When Fe_V (site 2 of 2) in V4AuC2S (space group No. 187) (substitution level 1/16) is calculated with r2SCAN, the substitution energy E_sub is 2.06 eV.
We ran HSE06 on neutral v_O (site 3 of 3) in Sc5NO5 (space group No. 12) (supercell of 33 atoms) and found that its DOS near EF (about ±0.4 eV) is 0.217 states/eV per atom.
We ran HSE06 on the (100) surface plane of BaFeRhAs2 (barium iron rhodium arsenide) (space group No. 119) (6.0 Å thick layer) and found that its calculated band gap is 0.00 eV.
We ran r2SCAN+SOC on neutral Sn_i in LaSnSe (lanthanum tin selenide) (space group No. 139) (supercell of 30 atoms) and found that its DOS near EF (about ±0.4 eV) is 0.252 states/eV per atom.
When the (001) surface plane of TiPdP (titanium palladium phosphide) (space group No. 62) (14.6 Å thick layer) is calculated with MS-B86bl, the work function Φ is 3.71 eV.
When a (110)-cut slab of Ti2ZnGe3 (titanium zinc germanide) (film thickness ~8 Å, plane indexed on the ordered lattice, Zr replacing the outermost Ti atoms) is calculated with r2SCAN, the DOS near EF (about ±0.2 eV) is 0.446 states/eV per atom.
We ran LDA on wurtzite LiBr (space group P63mc) and found that its calculated band gap is 4.59 eV. In the lab, LiBr (Fm-3m) shows a band gap of 7.6 eV.
When LaPtSiGe (space group No. 38) is calculated with PET-MAD-S 1.6 (machine-learned potential), the isotropic aggregate VS is 2.223 km/s and the elastic Debye temperature θD is 270.3 K.
We ran HSE06 on neutral Se_Te (site 2 of 3) in Pb4SeTe3 (space group No. 6) (supercell of 32 atoms) (remark: doubtful) and found that its calculated largest energy gap near the Fermi level is 0.677 eV and its calculated occupied-unoccupied gap is 0.677 eV.
When Li4SrAs2 (space group R-3m) is calculated with PET-OMAD-S+D3(BJ) (machine-learned potential), the bulk modulus B is 43 GPa.
We ran HSE06 on a (100)-oriented Ag2AlBO4 surface (space group No. 82) (12.0 Å thick layer) and found that its calculated minimum direct band gap is 2.498 eV.
When BaTa2Se3S3 (space group No. 8) is calculated with PBEsol (remark: doubtful), the harmonic average of the effective mass of holes over crystal directions is 0.396 mₑ.
When a (110)-oriented intermetallic MgInBi surface (space group No. 216) (5.0 Å thick layer) is calculated with r2SCAN, the electron affinity is 3.60 eV.
When intermetallic TaMo10 (space group No. 12) is calculated with EAM (force field), the V/N is 15.8 Å³ per atom.
We ran PBEsol on K2Au2ZrS4 (space group C222) (remark: doubtful) and found that its harmonic average of the effective mass of holes over crystal directions is 0.712 mₑ.
We ran rVV10 on a nanosheet of GdTe3 (gadolinium telluride) (space group No. 63) (2-layer) (remark: doubtful) and found that its DOS near EF (about ±0.2 eV) is 0.333 states/eV per atom and its degree of spin polarisation around EF is -1.83 %.
When intermetallic MgMnRh2 (space group No. 123) is calculated with PBEsol, the DOS near EF (about ±0.4 eV) is 0.651 states/eV per atom and the largest local magnetic moment (spin contribution) is 3.388 μB.
When intermetallic FePtPdNi5 (space group No. 47) is calculated with r2SCAN, the a is 3.503 Å, the unit cell dimension b is 5.233 Å and the c-axis length is 5.236 Å.
When neutral v_Mo in intermetallic W5Mo3 (space group No. 155) (supercell of 32 atoms) is calculated with PBEsol, the DOS near EF (about ±0.4 eV) is 0.589 states/eV per atom.
We ran LDA on a (010)-oriented In2PAs surface (space group No. 8) (10.6 Å thick layer) and found that its electron affinity is 4.33 eV.
When Ti4NbGa3 (space group I4/mcm) is calculated with r2SCAN, the V/N is 16.4 Å³ per atom.
When Ag2TeI6 (space group No. 162) is calculated with rVV10, the bulk modulus B is 19 GPa.
When neutral v_Ba in Ba2LuBiO6 (barium lutetium bismuth oxide) (space group No. 225) (supercell of 30 atoms) is calculated with HSE06 (remark: doubtful: the run may have ended in a false, metastable or unconverged electronic or spin state), the calculated largest energy gap near the Fermi level is 2.498 eV, the calculated occupied-unoccupied gap is 0.000 eV and the largest local magnetic moment (spin contribution) is 0.219 μB.
We ran r2SCAN on a nanosheet of MoVTe4 (molybdenum vanadium telluride) (space group No. 8) (1-layer) (remark: doubtful) and found that its work function Φ is 4.93 eV.
When Hf4S3Se5 (space group No. 156) is calculated with M05-2X, the calculated largest energy gap near the Fermi level is 3.515 eV and the calculated occupied-unoccupied gap is 3.515 eV.
When YHSe2 (space group No. 11) is calculated with rVV10, the lowest ω_opt(Γ) (< 0 if imaginary) is 37.20 cm⁻¹.
When As substituting for P (site 2 of 4) in In5AlP4Sb2 (space group P1) (1 in 8) is calculated with r2SCAN+SOC, the substitution energy E_sub is -0.04 eV.
We ran HISS on S_O in MgGeO3 ilmenite (4.17% S doping) (remark: doubtful: the cell isn't fully relaxed) and found that its calculated largest energy gap near the Fermi level is 5.949 eV and its calculated occupied-unoccupied gap is 5.949 eV. In the lab, undoped MgGeO3 (Pbca) shows an optical gap of 5.68 eV (polycrystal, 295 K, diffuse reflectance).
We ran r2SCAN on Ti3Fe5RuGe3 (space group Imm2) and found that its formation energy from the elements is -0.35 eV per atom.
When a sheet of Mo2S2SeTe (space group Cm) (1 layer) is calculated with rev-vdW-DF2 (remark: doubtful), the harmonic average of the effective mass of holes over crystal directions is 0.729 mₑ.
We ran r2SCAN+SOC on As substituting for N in Zr6N (space group C2/m) (1 in 4) and found that its DOS near EF (about ±0.4 eV) is 0.861 states/eV per atom.
We ran rev-vdW-DF2 on the (101) surface plane of Sc2Ge (scandium germanide) (space group No. 129) (10.6 Å thick layer) and found that its work function Φ is 2.94 eV.